Computed values

gallium aluminum nitride (Ga6AlN7) (space group R3m) was studied in DFT (r2SCAN), where its cell length a equals 3.168 angstrom and its c equals 54.32 angstrom. Within DFT (PBEsol), substitutional Al on the In site (12-fold site) in BaPt4In6 intermetallic (space group P-6m2) (1 in 18) is found to have an average DOS within approximately ±0.4 eV of the Fermi level of 0.351 states/eV per atom. CdTlSbCl6 (space group P312) was studied in DFT (PBEsol), where its heat of formation equals -1.0 eV per atom. Within AM05, a neutral C interstitial defect in WPt12 intermetallic (space group Im-3) (26-atom cell) is found to have an average DOS within approximately ±0.4 eV of the Fermi level of 0.998 states/eV per atom. Within hybrid DFT (HSE06), a (110)-oriented film of ZrAuGa intermetallic (about 13 Å thick, with Al for the outermost Ga) is found to have a theoretical band gap of 0.0 eV. The (11-20) surface of SrBeAsH (space group P3m1) (7.9 Å film) was studied in DFT (r2SCAN), where its theoretical band gap equals 1.7 eV. Within hybrid DFT (HSE06), a neutral Sn vacancy in ZrPdSn (space group P63/mmc) (36-atom cell, from the pure elements) (remark: doubtful: it includes the strain energy of another functional's geometry) is found to have an E_f of 2.2 eV. Within OFR2, the (100) face of zirconium nickel silicide (ZrNi2Si2) (space group P4/nmm) (5.7 Å film) (remark: doubtful: it includes the strain energy of another functional's geometry) is found to have a surface formation energy of 2.1 J/m2. Within DFT (r2SCAN), Ba2Rh3IrSn4 (space group P-4m2) is found to have an average DOS within approximately ±0.4 eV of the Fermi level of 0.598 states/eV per atom. GaAlTeSe4 (space group I-4) was studied in DFT (LDA), where its atomic volume equals 24 Å^3/atom. SrPt3Al2 intermetallic (space group P6/mmm) was studied in DFT (r2SCAN), where its cell length a equals 5.679 angstrom and its c equals 3.918 angstrom. Measurements on SrPt3Al2 (P6/mmm) find a = 5.663, c = 3.894 Å (293 K, diffraction). barium zirconium phosphide (BaZrP2) (space group C2/m) was studied in TPSS, where its average DOS within approximately ±0.4 eV of the Fermi level equals 0.210 states/eV per atom. yttrium gallium iodide (YGaI4) (space group C2/m) was studied in r2SCAN+rVV10, where its cell length a equals 15.62 angstrom, its lattice parameter b equals 4.401 angstrom and its c equals 7.963 angstrom. MnFePt2Ni4 (space group Pmm2) was studied in DFT (r2SCAN), where its average DOS within approximately ±0.4 eV of the Fermi level equals 0.497 states/eV per atom, its spin polarization near the Fermi level equals -35.42 % and its maximum spin magnetic moment on a single atom equals 3.913 Bohr magnetons. Within r2SCAN+rVV10, the (100) face of ScMnPt2 intermetallic (space group I4/mmm) (8.2 Å film) is found to have a net magnetic moment μ of 1.1 Bohr magnetons per atom. HfKBr2Cl (space group Cmcm) was studied in SCAN (remark: doubtful: it includes the strain energy of another functional's geometry), where its heat of formation equals -1.6 eV per atom. The (10-10) face of Zr3Rh2AuAl3 intermetallic (space group P-62m) (12.5 Å film) was studied in DFT (r2SCAN), where its surface formation energy equals 2.1 J/m2. Within DFT (r2SCAN), the (100) face of strontium palladium antimonide (SrPdSb) (space group I41md) (6.7 Å film) is found to have an average nearest-neighbour interatomic distance of 2.803 angstrom, a film thickness t from the outermost nuclear positions of 5.152 angstrom and a minimum interatomic distance of 2.550 angstrom. Within HISS, iron nickel indium carbide (FeNi2InC) (space group P4/mmm) (remark: not the ground state) is found to have an average DOS within approximately ±0.4 eV of the Fermi level of 0.235 states/eV per atom, a spin polarization near the Fermi level of 11.04 % and a maximum spin magnetic moment on a single atom of 2.685 Bohr magnetons. Within hybrid DFT (HSE06), Sc2AsSb (space group R-3m) is found to have a theoretical band gap of 0.0 eV. Substitutional Al on the Mo site in Cr3Si-type SnMo3 (1 in 24) was studied in DFT (PBEsol), where its energy of substitution equals 0.5 eV. Within optB88-vdW, the (11-20) TiHf2SiC4 surface (space group P3m1) (5.1 Å film) is found to have a theoretical lowest direct band-gap energy E_dir of 0.512 eV. A neutral H interstitial defect in zirconium niobium aluminum carbide (ZrNbAlC) (space group P-6m2) (32-atom cell) was studied in mBEEF, where its average DOS within approximately ±0.4 eV of the Fermi level equals 0.329 states/eV per atom. The (11-20) surface of NaTl2CrCl6 (space group P-3m1) (6.9 Å film) was studied in hybrid DFT (HSE06), where its EA equals 3.7 eV. Within HISS, a (10-10)-oriented film of hafnium copper telluride (Hf6CuTe2) (about 13 Å thick (on the ordered crystal's own axes), with Zr for the outermost Hf) (remark: doubtful: this k-mesh is coarse for a metal) is found to have a work function φ of 3.4 eV. Within r2SCAN+rVV10, Ta substituting for Mo in CsScMo2O8 (space group P-3m1) (1 in 6) is found to have a net spin magnetisation per cell of 1 Bohr magnetons and a maximum spin magnetic moment on a single atom of 0.487 Bohr magnetons. Within HSE06+D3(BJ), substitutional I on the Te site (site 2 of 3) in monoclinic tantalum ditelluride (space group C2/m) (1 in 18) (remark: doubtful: the cells may differ in a second way, such as a distortion that only some of them made, so their differences needn't come from the stated change) is found to have an energy of substitution of -0.2 eV. Substitutional Zr on the Cd site in wurtz-stannite CdCu2SiS4 (1 in 4) was studied in MS-PBEl (remark: doubtful: it includes the strain energy of another functional's geometry), where its energy of substitution equals 0.2 eV. The (100) surface of AgSnBi (space group I4mm) (5.0 Å film) was studied in DFT (PBEsol), where its work function φ equals 3.9 eV. The (10-11) surface of Rh2Co3 (space group R-3m) (4.5 Å film) was studied in PBEsol+SOC, where its average DOS within approximately ±0.2 eV of the Fermi level equals 1.593 states/eV per atom, its maximum spin magnetic moment on a single atom equals 1.935 Bohr magnetons and its largest absolute orbital contribution to an atom's magnetic moment equals 0.105 Bohr magnetons. Within MACE-MPA-0 (machine-learned potential), scandium hafnium oxide (Sc3HfO) (space group Cm) is found to have an atomic volume of 19 Å^3/atom. The (100) face of lanthanum nickel bismuth arsenide (LaNi2BiAs) (space group P4/nmm) (6.6 Å film) was studied in DFT (PBEsol) (remark: doubtful), where its average DOS within approximately ±0.2 eV of the Fermi level equals 0.651 states/eV per atom.